Calculated properties

DFT-HSE06 gives trigonal elemental selenium a calculated lowest direct band-gap energy E_dir of 1.918 eV. When it is measured, the smallest direct gap is 1.95 eV (at an unstated temperature).
PET-OMat-S (machine-learned potential) predicts that Mg4OsN4 (P-43m) (remark: without LO-TO splitting) has a highest Γ-point phonon frequency of 578 cm-1.
DFT-PBEsol predicts that trigonal InAlN2 (P3m1, trigonal) (+0.5% biaxial strain parallel to (0001)) has an average electron effective mass of 0.14 m0.
DFT (LDA) gives GeS (F-43m) a formation energy from the elements of 0.0 eV atom⁻¹. As measured, GeS (orthorhombic, Pnma) has a formation enthalpy of -69 kJ/mol.
DFT-PBE gives orthorhombic CuSn4 (Ccce, orthorhombic) (-3% biaxial strain parallel to (010)) an average volume per atom of 24 Å3/atom.
vdW-DF-C09 predicts that cubic perovskite sodium tantalum oxide has an average volume per atom of 12 Å3/atom. As measured, NaTaO3 (Pm-3m) has a volume of 12.15 Å³/atom (diffraction).
DFT-PBEsol gives trigonal RuIrCo (P3m1, trigonal) a density of states within about 0.4 eV of the Fermi energy of 1.157 states/eV per atom and a largest atomic spin magnetic moment of 1.520 Bohr magnetons.
DFT-PBE gives orthorhombic dicesium trisulfide (Cs2S3) (Cmc2_1, orthorhombic) an average electron effective mass of 0.65 m0.
DFT-r2SCAN gives Mn5Ni4Zn3O16 (P-4m2) a largest atomic spin magnetic moment of 4.320 Bohr magnetons.
DFT-r2SCAN predicts that B2 caesium chloride (-1.5% biaxial strain parallel to (001)) has a calculated band gap E_g of 5.8 eV. Experimentally, unstrained CsCl (CsCl type, Pm-3m) has a band gap of 8.3 eV (mostly low-temperature values).
PET-OMat-S (machine-learned potential) gives orthorhombic SiGe3 (Cmcm, orthorhombic) (remark: without LO-TO splitting) a highest Γ-point phonon frequency of 380 cm-1.
DFT-r2SCAN gives GaAlS3 (R-3) (remark: doubtful) an average electron effective mass of 0.16 m0.
GFN1-xTB (tight binding) predicts that TiO2(B) (C2/m) (remark: doubtful) has an average electron effective mass of 2.45 m0. Measurements on TiO2 (anatase, I41/amd) find an electron mass of 1 m_e (smallest effective mass, slightly oxygen-deficient).
DFT-PBE gives trigonal YNdO3 (P3m1, trigonal) (lattice parameters set to LaNdO3 values) a magnetization M of 0.6 Bohr magnetons per atom.
DFT-r2SCAN gives a two-dimensional crystal of SnSb2Te4 an IP of 5.0 eV.
DFT (LDA) predicts that tetragonal MnFePt6 (P4/mmm, tetragonal) (remark: doubtful) has a density of states within about 0.2 eV of the Fermi energy of 0.850 states/eV per atom.